| compound | space group | system | theory | calculated band gap [eV] | measured |
|---|---|---|---|---|---|
| HfZr3GaSi | C2 | - | DFT-PBEsol | 0.00 | - |
| ordered Hf₀.₅Zr₀.₂₅Ti₀.₂₅N | C2/m | - | DFT (LDA) | 0.00 | - |
| Ir₃Sn₄ | R-3m | (10-11) slab, 10.7-Å-thick slab | DFT-HSE06 | 0.00 | - |
| Ta₃VW₄ | P4/mmm | (110) slab, 11.2-Å-thick slab | DFT-HSE06 | 0.00 | - |
| Ti₂Co | I4/mcm | (100) slab, 11.6-Å-thick slab | DFT-HSE06 | 0.00 | bulk Ti2Co (Fd-3m): band gap = 0 eV (a metal, no gap) |
| Hf3Ti2N5 | I4/mmm | (001) surface, 11.0 Å film | HISS | 0.00 | - |
| Nb₆Ni₇ | - | film with its surfaces parallel to the (10-11) planes, ~8 Å thick, outermost Nb replaced by Zr | DFT-HSE06 | 0.00 | - |
| YCo₄Sn₂Ge₄ | I-42m | (100) slab, 9.8-Å-thick slab | DFT-HSE06 | 0.00 | - |
| Co2Pt2Ni5 | C2/m | (001) surface, 10.8 Å film | HISS | 0.00 | - |
| ilmenite-type SnTiO3 | R-3 | - | HISS | 2.16 | band gap = 1.82 eV (powder, diffuse reflectance) |
| Bi₃GaO₆ | P2₁/c | (001) slab, 12.2-Å-thick slab | DFT-HSE06 | 2.96 | - |
| RhSn₄ | I4₁/acd | (110) slab, 8.9-Å-thick slab | HSE03 | 0.00 | - |
| Ge3Si | Pmm2 | - | GW (G0W0@r2SCAN) | 0.61 | - |
| YScAlN3 | Cm | - | evGW0@r2SCAN | 1.64 | - |
| BaPtSi₃ | I4mm | (100) slab, 6.6-Å-thick slab | DFT-HSE06 | 0.00 | bulk BaPtSi3 (BaNiSn3 type, I4mm): band gap = 0 eV (a metal, no gap) |
| ScGeSe₃ | Cmc2₁ | two-dimensional structure, number of layers: 2 | HSEsol | 0.00 | - |